First-principles data

Formula  Symmetry  Theory  Remark  Result  lab value
La5Si3  I4/mcm  PBE+D3  -  average volume per atom 26.7 A^3/atom  volume = 28.05 Å³/atom (diffraction)
Ba2YCu4O8 (barium yttrium copper oxide)  Cmmm  HSEsol, Reuss's bound, as under hydrostatic pressure  -  bulk modulus K 118 GPa  bulk modulus = 120 GPa (adiabatic)
Eu3Fe5O12  Ia-3d  r2SCAN+U  -  ΔHf -2.33 eV per atom  -
Dy2S3 (dysprosium sulfide)  Pnma  B3LYP  -  ΔHf -2.33 eV per atom  -
Ba3GeS5  Pnma  PBEsol  -  average volume per atom 26.6 A^3/atom  volume = 27.49 Å³/atom (296 K, diffraction)
MnNa2Ge2Se6  I4/mcm  vdW-DF-cx  -  ΔHf -0.55 eV per atom  -
NiAs-type SnPt  -  AM05  -  cell parameter a 4.118 Å; lattice parameter c 5.429 Å  a = 4.111, c = 5.439 Å (NiAs type (B8), X-ray diffraction)
YGa2  P6/mmm  PET-MAD (a learned potential that was trained on r2SCAN), at its own relaxed structure and not DFT's  -  average volume per atom 20.7 A^3/atom  volume = 21.05 Å³/atom (diffraction)
Mn2SiO4  Pnma  BEEF-vdW  -  stiffness matrix element C33 218 GPa; stiffness matrix element C44 40.4 GPa; stiffness matrix element C66 29.1 GPa  -
wolframite-type WZnO4  -  r2SCANh  -  average volume per atom 10.9 A^3/atom  volume = 11.03 Å³/atom (diffraction)
alpha-AuTi  -  optB86b-vdW  -  average volume per atom 16.7 A^3/atom  AuTi (Pm-3m): volume = 17.23 Å³/atom (diffraction)
HgCr2Se4 (mercury chromium selenide)  Fd-3m  PBE+D3  D3 may have made this false  average volume per atom 22.0 A^3/atom  -